{"compound": "Pt2Pd2GeNi", "space_group": "Pmmm, orthorhombic", "method": "SevenNet-l3i5 (machine-learned potential)", "isotropic shear modulus μ (Hill approximation) [GPa]": 22.54, "Young's modulus (Voigt–Reuss–Hill average) [GPa]": 64.56, "Poisson's ratio (Hill)": 0.432, "aggregate compressional wave velocity VP [km/s]": 3.927, "polycrystalline shear wave velocity [km/s]": 1.357, "ΘD (elastic) [K]": 180.0}
{"compound": "TiVGe4", "space_group": "F222, orthorhombic", "method": "PET-MAD-S 1.6 (machine-learned potential)", "isotropic shear modulus μ (Hill approximation) [GPa]": 88.03, "Young's modulus (Voigt–Reuss–Hill average) [GPa]": 213.1}
{"compound": "SrHfCo2Ga10", "space_group": "Pmmm, orthorhombic", "method": "MACE-MPA-0 (machine-learned potential)", "isotropic shear modulus μ (Hill approximation) [GPa]": 50.00, "Young's modulus (Voigt–Reuss–Hill average) [GPa]": 124.5}
{"compound": "InGa3AlP5", "space_group": "Imm2", "method": "SevenNet-0 (machine-learned potential)", "isotropic shear modulus μ (Hill approximation) [GPa]": 29.30, "Young's modulus (Voigt–Reuss–Hill average) [GPa]": 77.45, "Poisson's ratio (Hill)": 0.322, "empirically predicted hardness HV [GPa]": 4.425, "aggregate compressional wave velocity VP [km/s]": 5.382, "polycrystalline shear wave velocity [km/s]": 2.760}
{"compound": "rock salt GaN", "observed": "GaN (P63mc): Young's modulus = 294 GPa, Poisson's ratio = 0.23 (biaxial strain, survey of literature data, x-ray lattice strain); GaN (hexagonal, P63mc): shear modulus = 121 GPa (Voigt average of measured single-crystal stiffnesses)", "method": "GFN1-xTB (tight binding)", "isotropic shear modulus μ (Hill approximation) [GPa]": 65.77, "Young's modulus (Voigt–Reuss–Hill average) [GPa]": 165.7, "elastic stiffness c11 [GPa]": 209.8, "elastic stiffness c12 [GPa]": 67.77, "elastic stiffness c44 [GPa]": 62.50, "Poisson's ratio (Hill)": 0.260}
{"compound": "ordered InP0.4As0.6", "space_group": "Cm, monoclinic", "method": "PET-OMat-S (machine-learned potential)", "isotropic shear modulus μ (Hill approximation) [GPa]": 27.81, "Young's modulus (Voigt–Reuss–Hill average) [GPa]": 70.79}
{"compound": "diamond cubic Si", "space_group": "Fd-3m", "observed": "shear modulus = 68.1 GPa (isotropic-solid value), Young's modulus = 160 GPa (298 K), C11 = 166 GPa (diamond, ultrasonic wave propagation), C12 = 63.9 GPa (diamond cubic, single crystal, 300 K, picosecond acoustics phonon imaging), C44 = 80 GPa (cubic)", "method": "PBE", "isotropic shear modulus μ (Hill approximation) [GPa]": 62.67, "Young's modulus (Voigt–Reuss–Hill average) [GPa]": 152.2, "elastic stiffness c11 [GPa]": 153.1, "elastic stiffness c12 [GPa]": 56.78, "elastic stiffness c44 [GPa]": 74.74}
{"compound": "CsGaF4", "space_group": "I-4m2", "method": "SevenNet-l3i5 (machine-learned potential)", "isotropic shear modulus μ (Hill approximation) [GPa]": 4.30, "Young's modulus (Voigt–Reuss–Hill average) [GPa]": 11.62, "elastic stiffness c11 [GPa]": 22.82, "elastic stiffness c12 [GPa]": 12.18, "elastic stiffness c13 [GPa]": 8.19, "elastic stiffness c33 [GPa]": 17.06}